Computed values

| compound | symmetry | method | result | measured |
|---|---|---|---|---|
| β-PdH | - | optB88-vdW | elastic constant C33 191 GPa; elastic constant C44 56.5 GPa; elastic constant C66 56.5 GPa | - |
| tetragonal Mn2B | I4/mcm | B3LYP | cell volume per atom 11.4 Å³/atom | volume = 9.29 Å³/atom (diffraction) |